Within r²SCAN, KMg4SbBi2 in P4/mmm, tetragonal (remark: without LO-TO splitting) is found to have a highest Γ-point phonon frequency of 269 cm⁻¹. Sb4Te3 in R-3m, rhombohedral (P = 1.5 GPa) was studied in r2SCAN+D3(BJ), where its volume per atom equals 30.8 Å^3/atom. AlPt2Mg in I4/mmm, tetragonal was studied in MACE-MPA-0 (machine-learned potential) (remark: without LO-TO splitting), where its highest Γ-point phonon frequency equals 317 cm⁻¹. Within HSE, MnTaRb2F6 in Fm-3m, cubic is found to have a calculated band gap of 0.89 eV. Within HSE, AgLiB2Te4 in I-4, tetragonal is found to have a lowest optical phonon frequency at Γ (imaginary shown as negative) of 47.79 cm⁻¹. Within SG4, 33R-SiC (-1.5% (0001) biaxial strain) is found to have a volume per atom of 10.0 Å^3/atom. Measurements on unstrained SiC (P3m1) find a volume of 10.33 Å³/atom (diffraction). Within r2SCAN+rVV10, NiPdGe in P4/nmm, tetragonal (under uniaxial strain of +1.5% in the [110] direction) is found to have a density of states within about 0.2 eV of the Fermi energy of 0.161 states/eV per atom, an E_strained − E_unstrained of 1.922 meV atom⁻¹ and an applied uniaxial stress (σ > 0 for tension) of 3.025 GPa. Within mBJ, Al2GaBN4 in I-42m, tetragonal is found to have a reciprocal of the direction-averaged inverse hole effective mass of 0.682 m_e.